First-principles data

SiPt in Pm-3m
functional: PET-OMat-S (machine-learned potential)
volume: 14.5 A^3/atom
observed: SiPt (Pnma): volume = 14.95 Å³/atom (diffraction)

Ca₃PN₃ in P4/mmm
functional: PET-MAD-S 1.6 (machine-learned potential)
Voigt–Reuss–Hill shear modulus: 64.93 GPa
Hill-averaged Young's modulus: 155.9 GPa
elastic stiffness constant C11: 151.2 GPa
elastic stiffness constant C12: 57.58 GPa
elastic stiffness constant C13: 42.93 GPa
elastic stiffness constant C33: 194.1 GPa